ScAlSi₂O₇ in C2, No. 5, -0.75% (100) biaxial strain; HSE06; calculated min. direct gap: 6.549 eV
HgSe in P3221; HSE06; calculated min. direct gap: 1.833 eV [experiment: HgSe (F-43m): band gap = 0.0 eV (zero-gap material)]
GaPO₄ (gallium phosphate) in I-4, No. 82, +3.6% uniaxial strain parallel to [110]; HSE06@PBE; calculated min. direct gap: 6.957 eV [experiment: unstrained GaPO4 (P3121): band gap = 7.1 eV]
Cs₄I₃Br in Im-3m, No. 229, at p = 6 GPa; HSE06; calculated min. direct gap: 4.528 eV
CuAu-I ordered GaInAs₂, -0.5% (001) biaxial strain; r2SCAN0; calculated min. direct gap: 1.608 eV [experiment: Ga0.5In0.5As (alloy, F-43m): band gap = 0.72 eV (polycrystal, 300 K, direct, n = 5e16 to 2.5e18 cm-3, photoconductivity)]
HfTiS₄ in Pc, No. 7; PBE; calculated min. direct gap: 0.658 eV
rhombohedral silver bismuth selenide, +1.6% (10-10) biaxial strain; HSE06; calculated min. direct gap: 1.357 eV
MgAl₂S₄ (magnesium thioaluminate) in Fd-3m, No. 227, +1% (001) biaxial strain; HSE06; calculated min. direct gap: 3.429 eV [experiment: unstrained MgAl2S4 (Pnma): band gap = 4.14 eV (single crystal, 300 K, optical energy gap)]
CuPt-ordered GaAlAs₂ in R3m, No. 160; GW (G0W0@PBE); calculated min. direct gap: 1.722 eV
AlCl3 in C2/m, +2% biaxial strain in the (001) plane, other dimensions held; HSE06; calculated min. direct gap: 6.679 eV
Na3As-type sodium antimonide, at p = 2 GPa; PBEsol; calculated min. direct gap: 0.635 eV [experiment: Na3Sb (hexagonal, Na3As type, P63/mmc): band gap = 1.1 eV (n-type)]
BaSnO₃ (barium stannate) in R-3, No. 148; HSE06@PBE; calculated min. direct gap: 4.720 eV [experiment: BaSnO3 (Pm-3m): smallest direct gap = 3.5 eV (single crystal, onset of direct absorption, approximate, ellipsometry)]